Computed values

Crystal & Symmetry & System & Theory & Cell volume per atom [Å^3/atom] & experiment \\
\hline
Hg2Cd2S3Se & P3m1 & -0.5% biaxial strain in the (11-20) plane & DFT (PBEsol) & 26 & - \\
D022 tantalum trialuminide & - & -1% uniaxial strain along [110] & DFT-LDA & 15 & unstrained TaAl3 (I4/mmm): volume = 15.75 Å³/atom (293 K, diffraction) \\
Pd2NiSi6 & Immm & - & SevenNet-l3i5 (machine-learned potential) & 15 & - \\
ordered Zr0.5Ti0.5S2 & P-4m2 & - & PET-OMAD-S (machine-learned potential) & 19 & - \\
LiTiRh2 & Fm-3m & - & DFT (PBEsol) & 13 & - \\
siderite (iron carbonate) & R-3c & - & DFT (PBEsol) & 9 & volume = 9.76 Å³/atom (diffraction) \\
CaLaPd4As4 & C2/m & - & SevenNet-l3i5 (machine-learned potential) & 20 & - \\
IrAl2 & P4/mmm & +1% biaxial strain in the (001) plane & MACE-MPA-0 (machine-learned potential) & 17 & - \\
ordered Sn0.125Si0.875 & R3m & - & DFT (PBE) & 22 & - \\
spinel tin nitride & Fd-3m & - & DFT (PBE) & 14 & - \\
V2SSe2 & P-3m1 & at 0.5 GPa & PBE+D3(BJ) & 22 & - \\
IrWS & Pmn2_1 & - & DFT-LDA & 17 & - \\
HfTa3Si2Ge2 & Pm & at 3 GPa & MACE-MPA-0 (machine-learned potential) & 16 & - \\
LaAlGa2O6 & R3 & - & DFT (PBEsol) & 11 & - \\
Be12Pt & I4/mmm & - & DFT (PBE) & 8 & - \\
Al2InAs & P6_3/mmc & at 2 GPa & DFT (PBEsol) & 21 & - \\
Hg2PCl & P3m1 & - & optB88-vdW & 29 & - \\
MgZnO2 & C2/m & - & MACE-MPA-0 (machine-learned potential) & 10 & - \\
Ge3Si7 & Imm2 & -0.8% biaxial strain in the (001) plane & Tersoff (force field) & 21 & - \\
ordered W0.5Mo0.5Si2 & P2 & +1% biaxial strain in the (100) plane & DFT (PBEsol) & 14 & - \\
LaYO3 (lanthanum yttrium oxide) & P2_1/m & - & DFT (PBE) & 15 & - \\
L12 FeNi3 & - & - & CHGNet 0.3.0 (machine-learned potential) & 11 & volume = 11.14 Å³/atom (diffraction) \\
vacancy-ordered double perovskite cesium hexachlorostannate & - & -1% biaxial strain in the (110) plane & DFT (PBE) & 34 & unstrained Cs2SnCl6 (Fm-3m): volume = 30.97 Å³/atom (diffraction) \\
Na2FeO4 (sodium ferrate) & Cmcm & -2.4% biaxial strain in the (001) plane & PET-OMat-S (machine-learned potential) & 14 & - \\